Formula; Space group; Case; Theory; Remark; Result; measured
AgGdGe; No. 189; -; BLYP; -; formation energy from the elements -0.59 eV atom⁻¹; -
wurtzite magnesium telluride; -; -; HSE06+D3; -; calculated VBM–CBM gap 3.56 eV; band gap = 3.49 eV (β, wurtzite, direct)
MnCu6La4S10; No. 2; -; RPBE; -; spin contribution to the Mn magnetic moment 4.24 Bohr magnetons; -
pyrochlore LHO; No. 227; -; HSE06+D3; -; calculated VBM–CBM gap 5.95 eV; La2Hf2O7 (Fd-3m): band gap = 5.6 eV (film, photoconductivity)
double perovskite barium zinc tungstate; -; geometry: r2SCAN; evGW0; -; calculated smallest valence-to-conduction band separation at the same k-point 5.11 eV; -
BaTi5O11; P21/c; -; PBEsol; -; "length of lattice vector a 7.513 Å; length of lattice vector b 14.024 Å; c-axis length 9.895 Å; β angle 130.30 degrees"; -
FeB-type manganese monoboride; No. 62; -; PBE+D3; -; formation energy from the elements -0.55 eV atom⁻¹; formation enthalpy = -75.3 kJ/mol (298 K)
alpha-silver gallate; -; -; LAK; -; formation energy from the elements -1.50 eV atom⁻¹; -
BiSbTeSe2; R3m; on the r2SCAN+rVV10 structure; PBEsol; on the structure from r²SCAN+rVV10, of the electrons alone, at long wavelengths; "index of refraction (n) 5.06; birefringence 1.19"; -
kieserite-type FeSO4·H2O; -; -; HSE06; -; calculated VBM–CBM gap 4.35 eV; -
orthorhombic calcium zirconium trioxide; No. 62; -; revTPSS; -; "length of lattice vector a 5.785 Å; length of lattice vector b 8.027 Å; c-axis length 5.590 Å"; a = 4.02 Å (perovskite, on the paper's own axes)
YbNaP2S6; No. 2; -; LDA; -; "length of lattice vector a 6.727 Å; length of lattice vector b 6.932 Å; c-axis length 8.833 Å; α 88.15 degrees; β angle 87.53 degrees; lattice angle γ 89.42 degrees"; -
CoNb2O6; Pbcn; -; HSE06; -; electronic contribution to the dielectric constant 4.86; -
C15 Pt2Gd; -; -; HSE06+D3; -; length of lattice vector a 7.552 Å; a = 7.637 Å (MgCu2 type)
SnAu2K2S4; No. 2; -; PBEsol; -; "length of lattice vector a 7.236 Å; length of lattice vector b 8.195 Å; c-axis length 9.075 Å; α 72.23 degrees; β angle 83.11 degrees; lattice angle γ 69.17 degrees"; -
cobalt gallate; No. 74; -; PBE0; -; electronic contribution to the dielectric constant 3.88; -
fcc iridium; -; -; LDA; -; "elastic stiffness constant C33 673 GPa; elastic stiffness constant C44 293 GPa; elastic stiffness constant C66 293 GPa"; C44 = 270 GPa (0 K)
scandium trichloride; No. 148; -; LDA; -; volume 23.8 Å³ per atom; volume = 26.11 Å³/atom (293 K, diffraction)
rutile magnesium difluoride; -; -; PBEsol; -; "isotropic shear modulus 50.6 GPa; orientation-averaged Young's modulus 129 GPa; aggregate Poisson's ratio 0.280; elastic stiffness constant C11 133 GPa; elastic stiffness constant C12 87.8 GPa; elastic stiffness constant C13 62.1 GPa"; shear modulus = 53.9 GPa, Young's modulus = 137 GPa, Poisson's ratio = 0.27 (polycrystal, hot pressed), C11 = 137 GPa (tetragonal, single crystal, 298 K), C12 = 88 GPa (single crystal), C13 = 62.9 GPa (sellaite, single crystal)
In2Ag2GeSe6; No. 9; based on the r²SCAN-rVV10 crystal structure; DD-r2SCANH with spin-orbit coupling; -; calculated VBM–CBM gap 1.55 eV; band gap = 1.62 eV (100 K, optical absorption edge)
dipalladium silicide; No. 189; -; r2SCAN; -; formation energy from the elements -0.68 eV atom⁻¹; formation enthalpy = -240 kJ/mol (298 K)
tricesium arsenide; No. 185; -; vdW-DF-cx; -; "length of lattice vector a 10.600 Å; c-axis length 11.044 Å"; a = 10.783, c = 11.147 Å (single crystal, 293 K, single-crystal X-ray diffraction)
sodium indate; No. 166; geometry: r2SCAN; mTASK; -; calculated smallest valence-to-conduction band separation at the same k-point 4.30 eV; band gap = 3.9 eV (rhombohedral delafossite, powder, diffuse reflectance spectroscopy)
rock-salt BaS; Fm-3m; on the r2SCAN+rVV10 structure; AFQMC; in a supercell of 8 atoms, carried to the infinite crystal by the RPA; volume 32.5 Å³ per atom; volume = 32.58 Å³/atom (diffraction)
mercury thioindate; No. 227; geometry: r2SCAN; r2SCAN with independent particles and HSE06's gap, where absorption reaches 1 per μm; by direct transitions alone, 0.29 eV above the indirect gap; calculated optical gap 1.71 eV; band gap = 2.0 eV (spinel)
manganese distannide; No. 140; -; MS2; -; formation energy from the elements -0.05 eV atom⁻¹; formation enthalpy = -27.4 kJ/mol, or -0.0947 eV/atom (tetragonal, 298 K)
monazite europium orthophosphate; -; -; revPBE; -; net spin moment 1.00 μB per atom; -
Ir2EuSi2; No. 139; -; r2SCAN+rVV10; -; cohesive energy (Ec) 6.50 eV atom⁻¹; -
cubic lutetium dihydride; -; -; optB86b-vdW; -; "longitudinal wave velocity vl 4.32 km/s; speed of sound (shear) 2.54 km/s; characteristic Debye temperature Θ 381 K"; Debye temperature = 361 K
MnKCs2F6; No. 225; -; vdW-DF2; -; net spin moment 0.40 μB per atom; -
hcp hafnium metal; -; -; r2SCAN; -; "isotropic shear modulus 62.0 GPa; orientation-averaged Young's modulus 157 GPa; aggregate Poisson's ratio 0.264; elastic stiffness constant C11 192 GPa; elastic stiffness constant C12 72.5 GPa; elastic stiffness constant C13 65.5 GPa"; shear modulus = 55.8 GPa (polycrystal, 293 K), Young's modulus = 138 GPa (hexagonal, 298 K), Poisson's ratio = 0.29 (298 K), C11 = 181 GPa (hcp, single crystal), C12 = 77.2 GPa (single crystal, 298 K), C13 = 66.1 GPa (α, hcp, single crystal, 298 K, adiabatic)
Ba2GaSe4; P21/c; -; r2SCAN-L; -; calculated VBM–CBM gap 1.19 eV; band gap = 1.63 eV (UV/vis/NIR diffuse reflectance)